TiAl3-type Ni$_3$Ta / DFT (PBEsol) / density ρ: 12.46 g cm⁻³ / mean nearest-neighbour distance: 2.536 Å / lattice constant a: 3.586 Å / unit-cell parameter c: 7.402 Å / mean distance d$_{avg}$ of the 12 nearest atoms from the Ni site: 2.563 Å; vs observed: a = 3.627, c = 7.455 Å (diffraction)
Ge$_2$Sc$_2$S$_2$Te$_3$ [Cm] / r2SCAN meta-GGA / density ρ: 4.775 g cm⁻³ / mean nearest-neighbour distance: 2.621 Å / lattice constant a: 12.80 Å / b-axis length: 5.721 Å / unit-cell parameter c: 9.037 Å / angle β between the conventional lattice vectors a and c: 134.2 degrees
BaCaRu2O6 [#38] / DFT (PBE) / density ρ: 6.253 g cm⁻³ / mean nearest-neighbour distance: 2.105 Å / lattice constant a: 7.939 Å / b-axis length: 5.622 Å / unit-cell parameter c: 5.658 Å / mean distance d$_{avg}$ of the 6 nearest atoms from the Ru site: 1.994 Å
SnMoS2Se2 [P3m1] / PBE+D3(BJ) / density ρ: 5.826 g cm⁻³ / mean nearest-neighbour distance: 2.554 Å / lattice constant a: 3.430 Å / unit-cell parameter c: 12.22 Å / mean distance d$_{avg}$ of the 6 nearest atoms from the Sn site: 2.631 Å